Calculated properties

Task: estimate the Stillinger-Weber (force field) result for CdZnSSe in Pmm2.
Answer: mean atomic volume 24 Å3/atom

Task: estimate the PBE+U result for Mg3Mn3CoO8 in C2/m.
Answer: mean atomic volume 10 Å3/atom

Task: estimate the SevenNet-l3i5 (machine-learned potential) result for Sr2ZrTiO6 in #99.
Answer: mean atomic volume 14 Å3/atom

Task: estimate the GFN1-xTB (tight binding) result for ZrS2 in P21/c (+2.4% biaxial strain in the (001) plane).
Answer: mean atomic volume 21 Å3/atom

Task: estimate the DFT (PBEsol) result for fluorite PrO2 in #225 (at 12 GPa).
Answer: mean atomic volume 12 Å3/atom
In experiments on PrO2 (Fm-3m) at ambient pressure, the volume is 13.08 Å³/atom (diffraction).

Q: What does PET-OMAD-S (machine-learned potential) give for K5NaSe3 in #189?
A: The mean atomic volume is 35 Å3/atom.

Task: estimate the DFT (PBEsol) result for Pd in Fm-3m (at 5 GPa).
Answer: mean atomic volume 14 Å3/atom
Experiment gives Pd (Fm-3m) at ambient pressure a volume of 14.71 Å³/atom (diffraction).

Q: What does MACE-MPA-0 (machine-learned potential) give for Hf3ZrO8 in #47?
A: The mean atomic volume is 11 Å3/atom.